Calculations on InGa5As6 (P3m1) (uniaxially strained by -3% along [0001], zero transverse strain) with PBEsol0 yield a computed minimum direct energy gap of 1.533 eV. Calculations on MgZnO2 (P3m1) with DFT (LDA) yield a computed minimum direct energy gap of 1.481 eV. Measurements on MgZnO2 (alloy, P63mc) find a band gap of 4.5 eV (film). With PBE+D3(BJ), we obtain for WSSe (P3m1) a computed minimum direct energy gap of 0.915 eV. In the lab, WSSe (alloy, P63/mmc) shows an optical gap of 1.77 eV (1 layer, micro-photoluminescence peak). Calculations on Ba3HfTi2O9 (P4/mmm) with mBJ yield a computed minimum direct energy gap of 2.855 eV. Calculations on Cs2NaInCl6 (Fm-3m) with GW (G0W0@PBE) yield a computed minimum direct energy gap of 5.743 eV. In experiments on it, the optical gap is 4.9 eV (powder, UV-vis absorption). Calculations on NbVO5 (Cm) (-3.6% biaxial strain in the (001) plane) with HSE06+D3(BJ)-ATM yield a computed minimum direct energy gap of 3.672 eV. Calculations on Zn6S3SeTe2 (P3m1) with HSEsol yield a computed minimum direct energy gap of 1.341 eV. Calculations on GaAl2PAs2 (P3m1) with HSE06@PBE yield a computed minimum direct energy gap of 2.036 eV. With DFT-r2SCAN, we obtain for Ca2SbTaO6 (I4/m) a computed minimum direct energy gap of 1.901 eV. With HSE06@PBE, we obtain for anatase-type SnO2 (I41/amd) (+2.4% biaxial strain in the (001) plane) a computed minimum direct energy gap of 3.564 eV. When unstrained SnO2 (rutile, P42/mnm) is measured, the band gap is 3.7 eV. Calculations on W2Se3S (Cm) (+1.5% biaxial strain in the (100) plane) with HSE06@PBE yield a computed minimum direct energy gap of 1.924 eV. Calculations on ZnSnO2 (P4mm) with r²SCAN+rVV10 yield a computed minimum direct energy gap of 2.053 eV. With B3LYP, we obtain for Sr2HfPbO6 (Fm-3m) a computed minimum direct energy gap of 4.574 eV. With DFT-HSE06, we obtain for a 2D form of Bi2Sb2SeTe5 a computed minimum direct energy gap of 1.426 eV. Calculations on ordered WSe1.25Te0.75 (P3m1) (uniaxially strained by -1.5% along [1-100], zero transverse strain) with r²SCAN+rVV10 yield a computed minimum direct energy gap of 1.139 eV. Calculations on CdTiPAs (R3m) (-2% biaxial strain parallel to (0001)) with DFT-PBEsol yield a computed minimum direct energy gap of 1.308 eV.